DFT results

Within RPA@r2SCAN, palladium diselenide (space group C2/c, #15) is found to have a ΔE vs. 1T structure of -27.69 meV per atom.
Within PET-MAD-S 1.6 (machine-learned potential), the palladium gold antimonide Pd₅AuSb (space group P4/mmm, #123) is found to have a lowest zone-center optical phonon frequency (negative if imaginary) of 84.46 cm-1.
the barium hafnium oxide Ba₅Hf₄O₁₃ (space group I4/mmm, #139) (+1% strain applied along the [001] axis) was studied in CHGNet 0.3.0 (machine-learned potential), where its strain-induced change in total energy equals 0.861 meV per atom and its tension-positive uniaxial stress equals 1.701 GPa.
the Pd-In-Sn-Bi compound Pd₃InSnBi (space group R3, #146) was studied in PET-OMAD-S (machine-learned potential), where its Hill-averaged shear modulus G_H equals 12.92 GPa, its Young's modulus (Voigt–Reuss–Hill average) equals 37.14 GPa, its elastic constant C11 equals 99.14 GPa, its elastic constant C12 equals 90.59 GPa, its elastic constant C13 equals 105.6 GPa and its elastic constant C33 equals 157.8 GPa.
ordered CdSnS₀.₅Te₁.₅ (space group P4mm, #99) was studied in DFT-r2SCAN, where its atomic volume equals 29.3 Å³/atom.
RbKPb2As2 (space group P3m1) was studied in r2SCAN+SOC, where its atomic volume equals 34.3 Å³/atom.
Nb₂CuCS₂ (space group P3m1, #156) was studied in DFT-PBEsol, where its atomic volume equals 14.3 Å³/atom.
lanthanum niobate (space group I4₁/amd, #141) was studied in DFT-r2SCAN, where its enthalpy of formation equals -3.41 eV/atom.
the Fe-Co-Pt-Ni compound Fe₂Co₃PtNi₂ (space group Pmm2, #25) was studied in DFT-PBEsol, where its average DOS within approximately ±0.2 eV of the Fermi level equals 0.862 states/eV per atom, its spin polarization around the Fermi energy equals -53.14 %, its Hill-averaged shear modulus G_H equals 103.8 GPa, its Young's modulus (Voigt–Reuss–Hill average) equals 271.3 GPa, its largest local magnetic moment (spin contribution) equals 2.752 μ_B and its polycrystalline Poisson's ratio ν (Hill average) equals 0.306.
Within DFT-HSE06, NiTe₂O₆F₂ (space group P3̄, #147) (using the PtTe₂O₆F₂ cell parameters) is found to have a theoretical electronic band gap of 2.35 eV.
Within DFT-r2SCAN, the erbium iridium silicide ErIrSi₃ (space group I4mm, #107) (+0.8% strain applied along the [001] axis) is found to have a theoretical electronic band gap of 0.00 eV.
Within r2SCAN+D3(BJ), ScSbTe₃ (space group Cmc2₁, #36) is found to have an electron band mass of 0.30 mₑ.
ordered SnSe₀.₂₅S₀.₇₅ (space group Pm, #6) ((010)-plane biaxial strain: -3.6%, cell clamped out of plane) was studied in N12, where its strain-induced change in total energy equals 14.54 meV per atom and its mean biaxial stress (tension positive) equals -2.756 GPa.
Within r2SCAN+rVV10, LaCoSn6 (space group P4/mmm) (at 0.5 GPa) is found to have an average DOS within approximately ±0.2 eV of the Fermi level of 0.788 states/eV per atom.
Within r2SCAN+rVV10, BaSnF6 (space group Fm-3m) is found to have a theoretical electronic band gap of 6.70 eV.
the lanthanum yttrium lutetium oxide La₃Y₂LuO₉ (space group P3m1, #156) ((101̄0)-plane biaxial strain: -2.25%, cell clamped out of plane) was studied in CHGNet 0.3.0 (machine-learned potential), where its strain-induced change in total energy equals 12.99 meV per atom and its mean biaxial stress (tension positive) equals -6.441 GPa.
the manganese aluminum titanium oxide MnAl₂TiO₆ (space group R3, #146) was studied in HISS (remark: not the ground state), where its net magnetic moment μ equals 0.50 μB per atom.
K₃InH₂F₄ (space group C2/m, #12) was studied in r2SCAN+rVV10, where its enthalpy of formation equals -2.11 eV/atom.
the Zr-Ta-Mn compound Zr₂TaMn₃ (space group P4/mmm, #123) (using the Ti₂TaMn₃ cell parameters) was studied in DFT-PBEsol (remark: doubtful), where its largest local magnetic moment (spin contribution) equals 0.000 μ_B.
wurtzite-derived Mg2SbN3 (space group Cmc21) was studied in DFT-HSE06, where its theoretical electronic band gap equals 2.75 eV.
C4H21NO6 (space group P21/m) (at 1 GPa) was studied in rVV10 (remark: without LO-TO splitting), where its highest-frequency Γ mode without LO–TO splitting equals 3292 cm-1.
Experiment gives unstrained CdSnP2 (I-42d) a band gap of 1.16 eV (300 K, reflectance spectra). Within DFT-HSE06, cadmium tin phosphide chalcopyrite ((001)-plane biaxial strain: +3%, cell clamped out of plane) is found to have a theoretical electronic band gap of 0.84 eV.
CuGeSiP3 (space group Cm) was studied in PET-OMat-S (machine-learned potential), where its atomic volume equals 18.9 Å³/atom.
Ag₂ZnSiS₂Te₂ (space group C2, #5) was studied in DFT-r2SCAN, where its mean bond length between the Ag site and its 4 nearest neighbours equals 2.680 Å.
Within MGGAC, Cs2Ca2PAs (space group P4mm) is found to have an onset energy of strong light absorption (abs. coeff. 10/μm) of 3.114 eV, a R at 589 nm of 18.31 %, a n(589 nm) of 2.496, an extinction coefficient κ (λ = 589 nm) of 0.000, a n(193 nm) of 1.012 and an extinction coefficient κ (λ = 193 nm) of 1.370.
Within PET-OMat-S (machine-learned potential), the magnesium niobium nitride Mg₂NbN₃ (space group C2/c, #15) is found to have a Hill-averaged shear modulus G_H of 67.87 GPa, a Young's modulus (Voigt–Reuss–Hill average) of 175.5 GPa, a polycrystalline Poisson's ratio ν (Hill average) of 0.293, a longitudinal acoustic velocity (polycrystalline average) of 7.577 km/s, a transverse wave speed c_T in a polycrystalline solid of 4.102 km/s and a Debye temperature derived from elastic moduli of 585.8 K.
the Nb-Co-Bi compound Nb₃CoBi (space group P2₁/m, #11) was studied in DFT-PBEsol, where its average DOS within approximately ±0.2 eV of the Fermi level equals 0.758 states/eV per atom.
ordered VZr₀.₅Ti₀.₅Si₂ (space group Pm, #6) was studied in DFT-PBEsol, where its theoretical electronic band gap equals 0.00 eV.
In the lab, C6H4S4 (P21/c) shows a volume of 14.38 Å³/atom (290 K, diffraction). α-tetrathiafulvalene (C₆H₄S₄) was studied in HSE06+D3(BJ), where its atomic volume equals 13.4 Å³/atom.
the Hf-Ta-In compound Hf₃Ta₃In₂ (space group I4mm, #107) was studied in DFT-r2SCAN, where its enthalpy of formation equals -0.11 eV/atom.
YGeTaO6 (space group P312) (-2% biaxial strain in the (0001) plane) was studied in DFT-r2SCAN, where its electron band mass equals 0.74 mₑ.
PdTaF6 (space group Fm-3m) (at 6 GPa) was studied in SCAN (remark: doubtful: the average over energy may be far from the value at the Fermi level itself, and can even change the other way), where its average DOS within approximately ±0.2 eV of the Fermi level equals 0.909 states/eV per atom.